First-principles data

SevenNet-l3i5 (machine-learned potential) gives FeMn2Si in F-43m a cell volume per atom of 11.1 Å3/atom.

HSE06 gives CuPt2Zn in Fm-3m (remark: doubtful: it includes the strain energy of another functional's geometry) a relative energy vs. the I4/mmm polymorph of -8.32 meV per atom.

PET-OMat-S+D3(BJ) (machine-learned potential) gives alpha-O4TeV a cell volume per atom of 12.7 Å3/atom. Measurements on it find a volume of 12.78 Å³/atom (diffraction).

PBEsol+U gives IKNiO6 in P312 a computed lowest direct band-gap energy E_dir of 1.909 eV.

MACE-MPA-0 (machine-learned potential) gives PdAu2In in P3m1 (-2.25% uniaxial strain along [11-20]) a cell volume per atom of 18.7 Å3/atom.

r2SCAN predicts that CaIrPtSc in Amm2 (remark: doubtful: it relaxed to a cell whose proportions differ from the given one's by over 8%) has a ΔH_f of -0.75 eV atom⁻¹.

GLLB-SC gives CIn2S in I-42d (ε_[110] = +1.5%, uniaxial) a hole effective mass (harmonic mean over directions) of 0.232 m_e.

SevenNet-0 (machine-learned potential) gives Cr2RuPt in Pmmm an incompressibility of 249 GPa.

HSE06 gives MgS2Sc2Se2 in C2 a ΔH_f of -1.65 eV atom⁻¹.

HSE06 gives O6ScSr2Ta in P4/mmm (lattice fixed to that of Ba2ScTaO6) a computed lowest direct band-gap energy E_dir of 2.935 eV.

PBEsol gives AgCu8 in P-31m a ΔH_f of 0.04 eV atom⁻¹.

PBEsol gives O6Pb2SnTi in Fm-3m a m_e* of 0.28 m_e.

PET-OMAD-S (machine-learned potential) predicts that PtSc6Se2 in P-62m has a cell volume per atom of 19.6 Å3/atom.

HSE06+D3(BJ) gives Br in I4/mmm (remark: doubtful: it includes the strain energy of another functional's geometry) a relative energy vs. the Cmce polymorph of 320.5 meV per atom.

PBEsol gives Ca2NbO6Sc in Fm-3m a ΔH_f of -3.10 eV atom⁻¹.

PET-OMat-S (machine-learned potential) predicts that Ba2PdS in Imma has a ΔH_f of -1.21 eV atom⁻¹.